DFT results

[PBEsol] F7 Fe1 Li4 in F4̄3m: volume = 12.3 Å³/atom
[MACE-MPA-0 (machine-learned potential)] V1 W1 in R3̄m: volume = 14.9 Å³/atom
[PBE+D3(BJ)] Ta1 Te8 W1 in P422: volume = 28.2 Å³/atom
[PBE] Ge1 Hf2 O8 Zr1 in Pmm2: volume = 11.2 Å³/atom
[Tersoff (force field)] C1 Si7 in P4̄3m, biaxially strained by -1.5% in the (001) plane: volume = 16.7 Å³/atom
[EAM (force field)] Co1 Fe1 in P3̄m1: volume = 11.3 Å³/atom; vs lab value: Co1 Fe1 (Pm-3m): volume = 11.66 Å³/atom (diffraction)
[PBE] wurtzite GeC in P63mc: volume = 12.2 Å³/atom
[SevenNet-l3i5 (machine-learned potential)] H1 Na1 O7 P2 Zn1 in P1̄, ε_[100] = +1.5%, uniaxial: volume = 11.4 Å³/atom; vs lab value: unstrained H1 Na1 O7 P2 Zn1 (P-1): volume = 10.75 Å³/atom (diffraction)
[LDA] F3 Ni1 Rb1 in Pm3̄m: volume = 12.4 Å³/atom; vs lab value: F3 Ni1 Rb1 (P63/mmc): volume = 14.10 Å³/atom (diffraction)
[MACE-MPA-0 (machine-learned potential)] Fe1 La2 O6 Sc1 in P4/mmm, under an applied pressure of 5 GPa: volume = 12.5 Å³/atom
[PBE] ZnGeSb2 in R3m: volume = 29.7 Å³/atom
[TPSS] B1 LaSb, under an applied pressure of 1 GPa: volume = 34.2 Å³/atom; vs lab value: LaSb (Fm-3m) at ambient pressure: volume = 33.93 Å³/atom (diffraction)
[PBEsol] Au8 S1 in F4̄3m: volume = 19.4 Å³/atom
[SCAN] rock-salt NaBr: volume = 26.0 Å³/atom; vs lab value: volume = 26.64 Å³/atom (diffraction)
[SevenNet-0 (machine-learned potential)] Ga4Al4NP7 in Cm: volume = 19.7 Å³/atom
[rigid-ion Morse (force field)] Ca1 O6 Sr1 Ti2 in Cmcm: volume = 11.7 Å³/atom